* C₂SiZr [P6₃mc, no. 186]: PBEsol (remark: doubtful) static dielectric constant 20
* Ir₃O₈Ru [R3̄, no. 148], -0.8% biaxial strain parallel to (0001): PBE (remark: doubtful) density of states within about 0.4 eV of the Fermi level 0.598 states/eV per atom
* InN [P6̄m2, no. 187]: GFN1-xTB (tight binding) (remark: doubtful: the cell is unstable against strain in DFT) shear modulus (Hill average) 21.18 GPa, Young's modulus (Hill average) 59.55 GPa, Poisson's ratio (Hill average) 0.406
* O₂SSrZr [P4/mmm, no. 123]: GW (G₀W₀@PBEsol) calculated smallest direct gap 3.692 eV
* O₆PbTi₂Zr [P4/mmm, no. 123]: PBE volume 12 Å³ per atom
* Cs₂F₆Si [Fm3̄m, no. 225]: r²SCAN lowest optical phonon at the zone centre (negative if imaginary) 65.89 cm⁻¹, mean electronic relative permittivity 1.967, long-wavelength refractive index (mean over directions) 1.402, birefringence (extraordinary less ordinary index) 0.000; vs lab value: refractive index = 1.38 (at 589.3 nm)
* B2 CdY: rSCAN volume 26 Å³ per atom; vs lab value: volume = 25.72 Å³/atom (diffraction)
* AuBiCuSn [P2/m, no. 10], -0.8% uniaxial deformation along [010]: PBE lattice constant a 5.361 Å, lattice constant b 4.411 Å, lattice constant c 7.739 Å, density 10.68 g/cm³, mean distance to the nearest neighbour 2.759 Å, shortest distance from Au to its first shell of neighbours 2.680 Å
* AuF₄Ga [Cmmm, no. 65]: r2SCAN+D3(BJ)-ATM volume 15 Å³ per atom
* AlGa₂Sb₃ [P3m1, no. 156]: PBE volume 30 Å³ per atom
* InNi₂Sb [P6̄m2, no. 187]: SevenNet-0 (machine-learned potential) elastic constant C44 36.54 GPa, Poisson's ratio (Hill average) 0.386, longitudinal speed of sound in a polycrystal 4.185 km/s, transverse speed of sound in a polycrystal 1.805 km/s, elastic Debye temperature 234.3 K
* ordered CoNiGe₀.₅Si₁.₅ [Pm, no. 6]: PBEsol volume 12 Å³ per atom
* BHf₆Sn₂ [P6̄2m, no. 189]: LAK (remark: doubtful: it includes the strain energy of another functional's geometry) formation energy -0.4 eV per atom
* KO₆ScZr₂ [Amm2, no. 38]: PBEsol hole mass (harmonic mean over directions) 1.780 m_e
* Cd₂P₂Sr [P3̄m1, no. 164], 6 GPa: PBEsol volume 21 Å³ per atom
* InGaAl2N4 [P-42m]: HSE06 calculated band gap 3.0 eV
* TaTe₂, nanosheet, strained +4.5% along both in-plane axes: LDA density of states within about 0.2 eV of the Fermi level 0.925 states/eV per atom, energy relative to the unstrained cell 42.76 meV/atom, mean in-plane stress, positive in tension 4.066 N/m
* MnGe [P213]: PBE (remark: doubtful) density of states within about 0.2 eV of the Fermi level 0.459 states/eV per atom, spin polarisation near the Fermi level -26.59 %
* CSi [Imm2, no. 44]: GFN1-xTB (tight binding) volume 12 Å³ per atom; vs lab value: CSi (R3m): volume = 10.33 Å³/atom (diffraction)
* CdO₆Zn₅ [Cm, no. 8], -4.5% biaxial strain parallel to (010): HSE06@PBE calculated band gap 2.1 eV
* AuCu₅I₆ [P3m1, no. 156], -2% biaxial strain parallel to (112̄0): PBEsol lattice constant a 4.209 Å, lattice constant c 20.79 Å, density 6.503 g/cm³, mean distance to the nearest neighbour 2.579 Å, shortest distance from Cu to its first shell of neighbours 2.558 Å, longest distance from Cu to its first shell of neighbours 2.590 Å
* C15 TaV2 [Fd-3m]: PBE density of states within about 0.2 eV of the Fermi level 1.285 states/eV per atom
* Ba₂O₆SnTi [P4/mmm, no. 123], -1% biaxial strain parallel to (100): PBEsol lattice constant c 4.027 Å, density 6.797 g/cm³, mean distance to the nearest neighbour 2.151 Å, shortest distance from O to its first shell of neighbours 1.960 Å, longest distance from O to its first shell of neighbours 2.077 Å, strain normal to the (100) plane 0.618 %
* ordered W₀.₅Mo₀.₅Se₂ [P6̄m2, no. 187]: PBE+D3(BJ) lattice constant a 3.279 Å, lattice constant c 12.76 Å, density 8.325 g/cm³, mean distance to the nearest neighbour 2.532 Å, shortest distance from W to its first shell of neighbours 2.536 Å, longest distance from W to its first shell of neighbours 2.536 Å
* FeNi5 [P-3m1]: EAM (force field) lowest optical phonon at the zone centre (negative if imaginary) 81.45 cm⁻¹
* Fe₃Li₄NiO₈ [R3̄m, no. 166]: PET-OMat-S (machine-learned potential) volume 9 Å³ per atom
* zinc blende AlN: LAK calculated band gap 4.4 eV; vs lab value: band gap = 5.34 eV (zinc blende, indirect)
* Te [P3₁21, no. 152]: PBEsol bulk modulus 37 GPa; vs lab value: bulk modulus = 23 GPa (298 K)
* FePV [Pnma, no. 62]: PBE largest spin moment on one atom 0.000 μB
* rock salt MgS [Fm3̄m, no. 225]: PBEsol volume 18 Å³ per atom; vs lab value: volume = 17.61 Å³/atom (diffraction)
* IrNbO₈Ru₂ [Cmm2, no. 35], +2% axial strain along [001] at fixed cross-section: SevenNet-l3i5 (machine-learned potential) energy relative to the unstrained cell 5.358 meV/atom, uniaxial stress, positive in tension 7.652 GPa
* gamma-Ni: PBE (remark: doubtful) magnetic moment 0.6 μB per atom; vs lab value: saturation moment per atom = 0.6 μB (bulk)